DFT results

Ti-Cu-Al compound Ti₂CuAl (P4/mmm); PET-OMat-S (machine-learned potential); frequency of the lowest Γ-point optical mode (negative values denote imaginary frequencies) 159.7 cm⁻¹
Cd₃Hg₃Zn₂Se₈ (cadmium mercury zinc selenide) (Cmm2), +2.4% equibiaxial strain in (001); r²SCAN; frequency of the lowest Γ-point optical mode (negative values denote imaginary frequencies) 19.14 cm⁻¹
BaCaTi₂O₆ (barium calcium titanium oxide) (P4/mmm), ordered P4/mmm structure with 33% unlike-atom pairs; PBEsol; calculated band-gap energy 1.84 eV
Ru-Mn compound RuMn (Pm3̄m); PBE; elastic stiffness constant C12 168.2 GPa; elastic stiffness constant C44 151.4 GPa; maximum site-projected spin moment 3.037 μB; Voigt-Reuss-Hill Poisson ratio ν_VRH 0.283; longitudinal sound velocity vl (polycrystalline) 6.029 km/s; shear sound speed (polycrystalline) 3.314 km/s
YAlO3 (R-3c), +2.25% biaxial strain in the (0001) plane, other dimensions held; r²SCAN; frequency of the lowest Γ-point optical mode (negative values denote imaginary frequencies) 59.69 cm⁻¹
Zr-Mn-Al compound ZrMn₄Al₈ (I4/mmm); LDA; DOS within ~0.4 eV of EF 0.643 states/eV per atom
SrZrO3 (Imma); rigid-ion Morse (force field); V/N 14.1 Å³/atom; vs lab value: SrZrO3 (Pnma): volume 13.79 Å³/atom (diffraction)
ferroelectric LiTaO3 (R3c), +2.4% biaxial strain in the (11-20) plane, other dimensions held; PBEsol; calculated minimum direct band gap 3.671 eV; vs lab value: unstrained LiTaO3 (R3c): smallest direct gap 4.9 eV (298 K)
C₃Hf₄N (R3̄m), +1.2% equibiaxial strain in (112̄0); PBE; DOS within ~0.2 eV of EF 0.149 states/eV per atom
HfPtSi (hafnium platinum silicide) (Pnma); PET-MAD-S 1.6 (machine-learned potential); V/N 16.0 Å³/atom; vs lab value: volume 15.91 Å³/atom (diffraction)
Co-Cu compound CoCu₃ (Cmmm), +3% [100] uniaxial strain; BLYP; DOS within ~0.2 eV of EF 0.675 states/eV per atom; mean Fermi velocity ⟨vF⟩ 3.420 10⁵ m/s; degree of spin polarisation around EF -52.19 %; maximum site-projected spin moment 1.337 μB
InScO₃ (indium scandium oxide) (R3c); HSE06; calculated minimum direct band gap 4.426 eV
Hg₃S₂SnTe₂ (P4/mmm); r²SCAN; formation energy from the elements -0.11 eV atom⁻¹
Pt₂Si₃ (platinum silicide) (P6₃/mmc), -0.75% equibiaxial strain in (0001); PBE; strain perpendicular to the (0001) plane 0.448 %
AsCu₂GeP (P4mm); PET-OMat-S (machine-learned potential); frequency of the lowest Γ-point optical mode (negative values denote imaginary frequencies) 54.38 cm⁻¹
MgLu2S4 (Fd-3m), started as Fd-3m; PBEsol; energy relative to the I41/amd phase 0.000 meV per atom
HfTaGe₂ (hafnium tantalum germanide) (P4/mmm); WC; formation energy from the elements -0.29 eV atom⁻¹
HfS₂ (hafnium sulfide), atomically thin sheet, uniaxial strain of +4% parallel to the shortest primitive vector, no Poisson relaxation; PBE; electron affinity 5.00 eV
ReSSnTe₃ (P3m1); r2SCAN+rVV10; calculated band-gap energy 0.00 eV
O3-CrNaO₂; PBEsol; maximum site-projected spin moment 3.045 μB
zincblende AsGa, +3% equibiaxial strain in (001); GFN1-xTB (tight binding) (remark: without LO-TO splitting); highest optical phonon frequency at Γ 203 cm⁻¹; vs lab value: unstrained AsGa (F-43m): highest zone-centre phonon 268.2 cm⁻¹ (far-infrared ellipsometry)
BiNb2AsS4 (P-3m1); PET-OMat-S (machine-learned potential); elastic stiffness constant C44 13.08 GPa; Voigt-Reuss-Hill Poisson ratio ν_VRH 0.353; longitudinal sound velocity vl (polycrystalline) 4.694 km/s; shear sound speed (polycrystalline) 2.238 km/s; Debye temperature (elastic) 272.2 K
CdZnTe₂ (cadmium zinc telluride) (P4̄m2), +1.2% equibiaxial strain in (110); PBE; calculated band-gap energy 0.84 eV
CdFeF₄ (cadmium iron fluoride) (P4/mmm); r²SCAN; maximum site-projected spin moment 3.723 μB